Computed values

formula	space group	case	experiment	method	remark	ionization potential [eV]
monoclinic TlAlPAs	Pm	(010) slab, slab thickness = 18.7 Å	-	DFT (LDA)	-	5.2
rhombohedral ordered Ga0.5Al0.5As	R3m	(11-20) slab, slab thickness = 4.0 Å	-	DFT-HSE06	-	5.9
BiP	R3m	(11-20) surface, 10.2 Å film	-	PBE+D3(BJ)	-	4.3
chalcopyrite ZnSnP2	I-42d	(110) slab, slab thickness = 6.0 Å	ZnSnP2 (I-42d): ionisation energy 5.2 eV	DFT-PBEsol	-	5.2
Sn3PbS2Se2	-	sheet	-	WC	doubtful	4.4
rhombohedral InAlO3	R3c	(11-20) slab, slab thickness = 10.4 Å	-	DFT-PBEsol	-	6.7
monoclinic SnPtSe4	P2/m	two-dimensional crystal, 1 ML	-	optB88-vdW	-	5.8
LiPN2	I-42d	(110) surface, 8.1 Å film	-	PBE+D3(BJ)	-	6.0
MoSSe	Pnma	sheet, 1 layer	-	rVV10	-	5.7
CdI2-type HfS2	-	two-dimensional crystal, 2 monolayers	-	optB88-vdW	-	6.6
trigonal ordered HgSe0.5Te0.5	P3m1	(11-20) slab, slab thickness = 4.4 Å	-	HSEsol	-	5.7
monoclinic ordered Mg0.25Cd0.25Zn0.5O	Cm	(010) slab, slab thickness = 6.7 Å	-	HSE06@PBE	-	7.1
orthorhombic TiO2	Pnma	(001) slab, slab thickness = 18.0 Å	TiO2 (P42/mnm): ionisation energy 7.36 eV (single crystal, (001) face, photoelectron spectroscopy)	DFT-PBEsol	-	6.7
hexagonal ordered InSe0.5S0.5	P6_3mc	two-dimensional crystal, 1 ML	-	PBE+D3(BJ)	doubtful	6.3
LuYO3	P3m1	(11-20) surface, 5.4 Å film	-	BLYP	-	3.8
β-HgS	F-43m	(110) surface, 16.7 Å film	HgS (phase not stated): ionisation energy 5.9 eV (photoelectric threshold)	DFT-HSE06	-	6.1
GeS2	P3221	(10-11) surface, 8.0 Å film	-	DFT-HSE06	-	6.9
wurtzite GaSb	P63mc	(11-20) surface, 8.6 Å film	GaSb (F-43m): ionisation energy 4.8 eV (photoemission threshold)	DFT-PBEsol	-	4.8
monoclinic ordered In0.25Al0.5Ga0.25As0.75Sb0.25	Cm	(010) slab, slab thickness = 10.4 Å	-	PBE0@PBE	-	5.7
tetragonal LiBaGaP2	I-4m2	(100) slab, slab thickness = 7.9 Å	-	PBE+D3	-	3.9
Bi3Sb3Se3TeS5	-	two-dimensional crystal	-	DFT-PBEsol	doubtful	5.6
SnGeSb2Te5	Cm	(010) surface, 12.2 Å film	-	DFT-PBEsol	-	4.5
orthorhombic ordered Ge0.5Si0.5O2	Cmmm	(100) slab, slab thickness = 6.1 Å	-	WC	-	8.2
orthorhombic BaTa2O6	Pbam	(100) slab, slab thickness = 6.1 Å	-	DFT-PBE	-	5.7